δ′-Al3Li; rev-vdW-DF2; formation energy -0.12 eV/atom
CdI2-type VCl2 (space group P-3m1); BEEF-vdW; volume 23.2 Å³/atom
cubic perovskite F3KMg; HSE06+D3 (remark: without LO-TO splitting); highest zone-center phonon frequency 483 cm-1; vs lab value: highest zone-centre phonon 456.7 cm⁻¹ (single crystal, infrared reflectivity at room temperature)
zinc-blende HgSe (space group F-43m); r2SCAN meta-GGA; isotropic shear modulus 13.6 GPa; isotropic Young's modulus 37.5 GPa; isotropic Poisson's ratio 0.375; elastic constant C11 59.4 GPa; elastic constant C12 45.3 GPa; elastic constant C13 45.3 GPa; vs lab value: shear modulus 14.8 GPa (isotropic average of measured elastic constants), Poisson's ratio 0.361 (isotropic average of measured elastic constants), C11 62.2 GPa (zinc blende, 292 K, ultrasound), C12 46.4 GPa (ultrasonic)
BO2Rb (space group R-3c); vdW-DF3-opt2; formation energy -2.41 eV/atom; vs lab value: formation enthalpy -971 kJ/mol (298 K)
ferroelectric LiNbO3 (space group R3c); DFT-LDA; lattice constant a 5.067 Å; lattice constant c 13.688 Å; vs lab value: a = 5.148 Å (trigonal, single crystal)
cubic AlSb; r2SCAN+D3; elastic constant C33 88.0 GPa; elastic constant C44 41.9 GPa; elastic constant C66 41.9 GPa; vs lab value: C44 41.6 GPa (300 K)
hcp Tm (space group P63/mmc); r2SCAN, Reuss's bound at 300 K; bulk modulus 45 GPa; vs lab value: bulk modulus 44.4 GPa (300 K)
K2SiO3 (space group P21/c); vdW-DF2; volume 17.4 Å³/atom; vs lab value: volume 16.80 Å³/atom (diffraction)
GdPd3 (space group Pm-3m); optB88-vdW; spin moment of Gd 6.93 μB
Cl3Ta (space group C2/m); r2SCAN+rVV10; volume 23.0 Å³/atom; vs lab value: Cl3Ta (Fd-3m): volume 41.17 Å³/atom (diffraction)
Bi2Fe4O9 (space group Pbam); optB88-vdW (remark: in its own antiferromagnetic order); net magnetic moment 0.00 μB/atom
antifluorite Mg2Si, on the r2SCAN structure; LAK; calculated least direct gap 2.79 eV; vs lab value: smallest direct gap 2.27 eV (antifluorite, E0 transition at k = 0, tentative assignment, electroreflectance)
fcc Cu; r2SCAN+D4; elastic constant C33 212 GPa; elastic constant C44 96.8 GPa; elastic constant C66 96.8 GPa; vs lab value: C44 75.3 GPa (fcc, single crystal, 298 K), C66 75.2 GPa (single crystal)
B2 CdTm; BEEF-vdW; elastic constant C33 75.6 GPa; elastic constant C44 45.5 GPa; elastic constant C66 45.5 GPa
cubic diamond (C); MS2 (remark: the same as without the splitting, since it has no polar mode); highest phonon at Γ with LO-TO splitting 1366 cm⁻¹; vs lab value: zone-centre LO phonon 1331 cm⁻¹ (diamond, Raman)
rock-salt SY (space group Fm-3m); vdW-DF-cx; lattice constant a 5.476 Å; vs lab value: a = 5.493 Å (NaCl type, 298 K)
CeNaP2Se6 (space group P21/c); vdW-DF3-opt2; net magnetic moment 0.10 μB/atom
cubic Laves phase HoRh2; r2SCANh; lattice constant a 7.437 Å; vs lab value: a = 7.426 Å (C15 Cu2Mg type)
C15 Co2Sc; DFT (PBE); lattice constant a 6.897 Å; vs lab value: a = 6.921 Å (C15 Cu2Mg type)
marcasite-type As2Os, on the r2SCAN structure; DD-r2SCANH with spin-orbit coupling; calculated band gap 1.02 eV; vs lab value: optical gap 0.9 eV (300 K, direct)
BiP2S7Tl2 (space group C2/c); r2SCANh; calculated band gap 2.97 eV
cubic Laves phase GdPt2, on the r2SCAN structure; RPA; formation energy -1.10 eV/atom; vs lab value: formation enthalpy -299.9 kJ/mol (powder, direct synthesis calorimetry)
spinel MnCr2S4 (space group Fd-3m); r2SCANh; formation energy -1.20 eV/atom
tetradymite-type Sb2SeTe2; vdW-DF3-opt2; lattice constant a 4.226 Å; lattice constant c 29.741 Å; vs lab value: a = 4.178, c = 29.896 Å (rhombohedral tetradymite, 300 K, hexagonal setting, powder XRD)
CuDyGe (space group P63mc); HSE06+D3; volume 17.7 Å³/atom
antifluorite Mg2Sn (space group Fm-3m); rVV10; bulk modulus 39 GPa; vs lab value: bulk modulus 41.66 GPa (298 K, adiabatic)
MnPd (space group Pm-3m); PBE0; spin moment of Mn 4.39 μB; vs lab value: MnPd (CuAuI type, P4/mmm): ordered moment 4.4 μB (for Mn, 298 K, neutron diffraction)
K2PdSe10 (space group Pbam); BEEF-vdW; formation energy -0.40 eV/atom
O3ScTb (space group Pnma); SCAN; lattice constant a 5.701 Å; lattice constant b 7.905 Å; lattice constant c 5.414 Å; vs lab value: a = 5.454, b = 5.723, c = 7.915 Å (orthorhombic perovskite, single crystal, Pbnm setting, on the paper's own axes)
delafossite CrO2Pd; B3LYP; formation energy -1.77 eV/atom
hexagonal GaMnPt; DFT (PBE); spin moment of Mn 3.61 μB